Computed values

Co$_4$NiSi$_{10}$ (C2/m, No. 12), -2.4% uniaxial strain along [010] by PET-OMat-S (machine-learned potential) -> volume 12.8 Å³/atom
ordered Sn$_{0.25}$Si$_{0.25}$Ge$_{0.5}$ (P3m1, No. 156), at 6 GPa by GFN1-xTB (tight binding) -> volume 23.5 Å³/atom
Mn$_3$AuZn$_2$ (Cmmm, No. 65), -0.8% uniaxial strain along [001] by PBEsol -> volume 13.8 Å³/atom
Sr$_4$AlTaO$_8$ (C2/m, No. 12) by r2SCAN -> volume 13.7 Å³/atom
CuIn (Pm$\bar{3}$m, No. 221) by PBE+D3(BJ) -> volume 17.0 Å³/atom
hexagonal tungsten mononitride (P$\bar{6}$m2, No. 187), +3% biaxial strain in the (0001) plane by PBEsol -> volume 10.5 Å³/atom; vs experiment: unstrained WN (P-6m2): volume 10.23 Å³/atom (diffraction)
Ta$_2$Zr$_2$C$_3$Si (R3m, No. 160) by LDA -> volume 13.1 Å³/atom
Pt$_7$FeNi$_8$ (Fmmm, No. 69) by MACE-MPA-0 (machine-learned potential) -> volume 13.2 Å³/atom
Cu$_2$ZnSnS$_4$ (CZTS) (I$\bar{4}$2m, No. 121) by LDA+U -> volume 18.7 Å³/atom; vs experiment: Cu2ZnSnS4 (I-4): volume 20.02 Å³/atom (293 K, diffraction)
KAlNb$_2$O$_6$ (I$\bar{4}$2m, No. 121) by SevenNet-0 (machine-learned potential) -> volume 12.1 Å³/atom
CeLaCo$_2$Si$_2$ (P4mm, No. 99), -1% biaxial strain in the (001) plane by PET-OMat-S (machine-learned potential) -> volume 19.1 Å³/atom
ordered TaAs$_{0.5}$P$_{0.5}$ (P$\bar{6}$m2, No. 187) by PBE -> volume 16.7 Å³/atom
ordered Ta$_{0.5}$Nb$_{0.5}$N (P$\bar{6}$, No. 174), -4.5% uniaxial strain along [0001] by PET-OMAD-S (machine-learned potential) -> volume 11.0 Å³/atom
WSi$_3$C$_4$ (P3m1, No. 156), +1.5% biaxial strain in the (0001) plane by r2SCAN -> volume 11.2 Å³/atom
NiAs-type IrSn by PBE -> volume 19.8 Å³/atom; vs experiment: volume 19.05 Å³/atom (diffraction)
CoPt3Si4 (I4mm) by MACE-MPA-0 (machine-learned potential) -> volume 13.7 Å³/atom
CuSeO$_4$ (copper selenate) (Cmcm, No. 63), +0.75% uniaxial strain along [100] by PBEsol -> volume 12.0 Å³/atom
Mg2Ni (Fm-3m) by EAM (force field) -> volume 22.2 Å³/atom; vs experiment: Mg2Ni (P6222): volume 17.25 Å³/atom (diffraction)
rock-salt hafnium carbide (Fm$\bar{3}$m, No. 225) by r2SCAN -> volume 12.4 Å³/atom
BiRuFe$_2$O$_6$ (R3, No. 146), at 5 GPa by PET-OMat-S (machine-learned potential) (remark: not the ground state) -> volume 11.8 Å³/atom
ZrTiNbN$_3$ (Imm2, No. 44) by CHGNet 0.3.0 (machine-learned potential) -> volume 10.9 Å³/atom
HfTaC$_2$ (Cm, No. 8), -2% biaxial strain in the (001) plane by MACE-MPA-0 (machine-learned potential) -> volume 11.4 Å³/atom
ordered RbMg$_{0.5}$Zn$_{0.5}$F$_3$ (P4/mmm, No. 123) by PBEsol -> volume 13.6 Å³/atom
Ga$_3$N$_2$Sb (P3m1, No. 156) by LDA -> volume 15.9 Å³/atom